When the (010) face of O5 Ta2 [Pmmn, #59] (19.7 Å film) is calculated with PBE0@PBE, the CBM depth below vacuum is 3.72 eV. When O5 Ta2 (phase not stated) is measured, the electron affinity is 3.3 eV.

We ran r²SCAN on a 2D slab of Ga1 In1 Se2 [P3m1, #156] (2 layers) and found that its theoretical bandgap is 1.43 eV.

We ran PBEsol+D3(BJ) on iodine replacing chlorine (I_Cl) in As1 Cl1 In1 Li1 [R3m, #160] (1 in 7) (remark: doubtful: it includes the strain energy of another functional's geometry) and found that its ΔE_sub is 0.54 eV.

We ran PBE on the (10-10) surface of 2H-SiC [P63mc] (13.4 Å film, hydrogen-capped) and found that its VBM depth below vacuum is 4.93 eV.

When the (0001) surface of TaGe2 [P6222] (4.5 Å film) is calculated with PBE (remark: doubtful: it includes the strain energy of another functional's geometry), the surface energy is 1.57 J m⁻².

We ran CHGNet 0.3.0 (machine-learned potential) on the (010) surface of Hf2NiCu [Amm2] (9.7 Å film) and found that its surface energy is 1.37 J m⁻².

We ran MACE-MPA-0 (machine-learned potential) on Ge1 Pt2 Si1 [P21/m, #11] and found that its ΔHf is -0.60 eV atom⁻¹.

We ran optB88-vdW on Ga substituting for Ge (next to 6 Ge, 2 Ti and 4 W) in WTiGe2 [Pmm2] (6.25% Ga) and found that its electronic DOS in a window of about ±0.4 eV centered on the Fermi energy is 0.481 states/eV per atom.

When a 2D slab of B1 N1 [P-6m2, #187] (2 layers) is calculated with HSE06@PBE, the theoretical minimum direct energy gap is 5.953 eV. When B1 N1 (hexagonal (layered), P63/mmc) is measured, the smallest direct gap is 6.42 eV (film, 300 K, photocurrent excitation spectroscopy).

We ran PBEsol on neutral antisite palladium on the gold sublattice (Pd_Au) in Au1 Pd1 [R-3m, #166] (32-atom cell) (remark: doubtful) and found that its electronic DOS in a window of about ±0.4 eV centered on the Fermi energy is 0.729 states/eV per atom.

When the (11-20) surface of PbSb2O6-type SrSb2O6 [P-31m] (5.4 Å film) is calculated with PBE, the theoretical bandgap is 2.28 eV. Measurements on bulk SrSb2O6 (P-31m) find a band gap of 5.0 eV (powder, optical).

We ran PBEsol on the (111) face of vacancy-ordered double perovskite Cs2SnI6 (13.9 Å film) and found that its theoretical bandgap is 0.44 eV.

We ran SevenNet-0 (machine-learned potential) on a neutral hydrogen interstitial defect (H_i) in Li7 Mg1 [P-6m2, #187] (48-atom cell, Mg-rich) and found that its E_form is -0.58 eV.

When bismuth replacing tin (Bi_Sn) (next to 3 Si and 1 Sn) in Si1 Sn1 [P3m1, #156] (1 in 12) is calculated with revPBE, the electronic DOS in a window of about ±0.4 eV centered on the Fermi energy is 0.239 states/eV per atom.

We ran r²SCAN on the (110) face of rocksalt YBi [Fm-3m, #225] (8.8 Å film) and found that its electronic DOS in a window of about ±0.2 eV centered on the Fermi energy is 0.143 states/eV per atom.

We ran PBEsol on Nb2 O8 V1 W1 [Cmm2, #35] (remark: not the ground state) and found that its unit-cell parameter a is 6.729 Å, its b lattice parameter is 6.819 Å, its cell length c is 5.780 Å, its density is 6.869 g/cm^3, its average nearest-neighbor distance is 1.965 Å and its smallest interatomic separation is 1.904 Å.

We ran PBEsol on TiGeSb [P4/nmm] and found that its electronic DOS in a window of about ±0.2 eV centered on the Fermi energy is 0.443 states/eV per atom.

We ran PBEsol on the (0001) face of β-Si3N4 (4.4 Å film) and found that its VBM depth below vacuum is 5.89 eV.

We ran rev-vdW-DF2 on S6 Sn1 Ta1 Ti1 [R3, #146] and found that its average volume per atom is 21.1 Å³/atom.

We ran PBEsol on the (110) face of Pb5 S1 Se4 [I4/mmm, #139] (12.1 Å film) and found that its VBM depth below vacuum is 4.45 eV.

We ran PBE on Ge2 Hf1 Si2 Ti1 [F222, #22] and found that its electronic DOS in a window of about ±0.4 eV centered on the Fermi energy is 0.355 states/eV per atom.

When Al3 Zr1 [C2/m, #12] is calculated with PBE, the electronic DOS in a window of about ±0.4 eV centered on the Fermi energy is 0.263 states/eV per atom.

When the (010) face of Si4 Ti1 Zr1 [Amm2, #38] (7.2 Å film) is calculated with LDA, the workfunction is 4.57 eV.

We ran r²SCAN+rVV10 on the (110) face of Pb1 Te1 [Fm-3m, #225] (4.5 Å film) and found that its surface energy is 0.33 J m⁻².